Computed values

CuAlSnS4 [I-4] / r2SCAN / volume per atom 21.7 Å³ per atom
CrRbF₆ [R3̄], (0001)-plane biaxial strain: -2.4% / HSEsol / volume per atom 14.9 Å³ per atom
PtPd₅Ge₃ [Amm2] / HISS / volume per atom 14.9 Å³ per atom
Rb2TlI3 [Immm] / r2SCAN / volume per atom 48.3 Å³ per atom
Ta2O5 [Pmmn], -1.5% uniaxial strain along [010] / r2SCAN / volume per atom 13.7 Å³ per atom; vs measured: unstrained Ta2O5 (Pmmm): volume 12.73 Å³/atom (diffraction)
SnMgPbS₃ [Imm2] / HSE06 / volume per atom 23.1 Å³ per atom
Sn₃S₂Se₂Te₂ [P3m1] / vdW-DF3-opt1 / volume per atom 26.3 Å³ per atom
PtMo₂Ti₃ [P4/mmm], at 6 GPa / HSE06 / volume per atom 15.1 Å³ per atom